rhombohedral NaScS₂ [R3m] by PBEsol (remark: without LO-TO splitting) → highest phonon wavenumber at q = 0 (without LO–TO splitting) 349 cm-1
SrGa2B2O7 [R32] by MS-PBEl (remark: doubtful: it includes the strain energy of another functional's geometry) → formation energy -2.31 eV per atom
TiNbGe [I4/mmm] by PBEsol (remark: without LO-TO splitting) → highest phonon wavenumber at q = 0 (without LO–TO splitting) 311 cm-1
trigonal Ru₂NiAl₃ [P-3m1] by rSCAN → electronic density of states near the Fermi level (within about 0.2 eV) 0.220 states/eV per atom
rhombohedral RbLaSeTe [R3m], constrained to the CsLaSeTe lattice by r2SCAN → average nearest-neighbor distance 3.283 Å, average of the 6 shortest interatomic distances from the Rb site 3.731 Å
hexagonal Ti₄In₃ [P6/mmm] by LDA → formation energy -0.09 eV per atom
PtBiTe [Pmn21] by PET-OMAD-S (machine-learned potential) (remark: without LO-TO splitting) → highest phonon wavenumber at q = 0 (without LO–TO splitting) 160 cm-1
tetragonal SrAuCuGe₂ [I-4m2], (001) biaxial strain, ε = +1.5% by r2SCAN → atomic volume 20.3 Å³/atom
tetragonal CuScS₂ [I-42d], constrained to the CuInS₂ lattice by r2SCAN (remark: without LO-TO splitting) → highest phonon wavenumber at q = 0 (without LO–TO splitting) 352 cm-1
Ni2PdPt3Sb6 [R-3] by LDA (VWN) (remark: doubtful: it includes the strain energy of another functional's geometry) → enthalpy of mixing ΔH_mix from the P-3m1 end members NiPtSb₂ and PdPtSb₂ 9.627 meV atom⁻¹
rhombohedral FeCo₄ [R-3m] by r2SCAN → electronic density of states near the Fermi level (within about 0.2 eV) 0.643 states/eV per atom, spin polarisation of the electronic states near the Fermi level -60.07 %, maximum local spin moment 2.840 μB
orthorhombic ZrPtAg₂ [Cmcm], constrained to the ZrPtPd₂ lattice by rSCAN → calculated band gap E_g 0.00 eV
orthorhombic TiZrGe [Pmm2] by HSE06 → calculated band gap E_g 0.00 eV
AlGe2Sb [I-42d] by HSE06 → atomic volume 26.5 Å³/atom
HfTiMoPd [F-43m] by PBEsol → atomic volume 16.3 Å³/atom
NaCl-type SrO, (001)-plane biaxial strain: +1.6%, cell clamped out of plane by r2SCAN+D3(BJ)-ATM (remark: without LO-TO splitting) → highest phonon wavenumber at q = 0 (without LO–TO splitting) 225 cm-1 [measured: unstrained SrO (Fm-3m): highest zone-centre phonon 224 cm⁻¹]
tetragonal CaMoSe₄ [I4₁/a] by MN12-SX → calculated minimum direct energy gap 0.995 eV
Nb₂GaC MAX phase by vdW-DF2 → electronic density of states near the Fermi level (within about 0.2 eV) 0.505 states/eV per atom
AgCoSe2 [I-42d] by BEEF-vdW → formation energy -0.07 eV per atom
HgBe2S2Se [R3m] by PET-OMAD-S (machine-learned potential) → atomic volume 18.1 Å³/atom
rhombohedral Ir₄Bi₄TeSe₃ [R3] by optB88-vdW → atomic volume 23.1 Å³/atom
Ta4Si2CN [P-3m1] by r2SCAN → formation energy -0.61 eV per atom
YCuOS [P4/nmm] by CAM-B3LYP → calculated minimum direct energy gap 5.951 eV
rhombohedral Sb₂S₂Se [R-3m], (0001) biaxial strain, ε = -1.5% by HSE06+D3 (remark: without LO-TO splitting) → highest phonon wavenumber at q = 0 (without LO–TO splitting) 305 cm-1
B20 RuGe [P2₁3], uniaxial strain ε = +2% along [111] by r2SCAN → total energy per atom referenced to zero strain 5.069 meV atom⁻¹, uniaxial normal stress (compression negative) 5.753 GPa
rhombohedral MgZn₃S₂Se₂ [R3m] by PBEsol → formation energy -0.88 eV per atom
hexagonal WV₃C₄ [P-6m2] by PET-OMAD-S (machine-learned potential) → atomic volume 9.3 Å³/atom
orthorhombic Mg₆Cu₂AuBi₃ [Immm] by PET-MAD-S 1.6 (machine-learned potential) → formation energy -0.09 eV per atom
monoclinic Ba₂LaTaO₆ [C2/m], (001) biaxial strain, ε = -3% by r2SCAN → lattice parameter along the a axis 10.22 Å, lattice parameter b 5.912 Å, lattice parameter c 6.228 Å, calculated density 7.298 g/cm³, average nearest-neighbor distance 2.175 Å, minimum first-shell coordination distance d_min of O 1.989 Å
cubic HfFe₄Pd [F-43m], shear strain of +2.25% between the [110] and [001] directions by PBEsol+DMFT → maximum long-time d-shell magnetic moment in the paramagnetic phase 1.580 μB, max. instantaneous d moment 2.268 μB, quasiparticle mass renormalisation 3.559
monoclinic Ba₂Cu₂HfSe₃S₂ [C2/m] by MACE-MPA-0 (machine-learned potential) → polycrystalline shear wave velocity 1.919 km/s, Debye temperature Θ_D from the average sound velocity 219.1 K
rhombohedral Ti₂CuAl₃ [R-3m], (11-20)-plane biaxial strain: +2.25%, cell clamped out of plane by PBEsol → net magnetic moment μ 0.09 μB per atom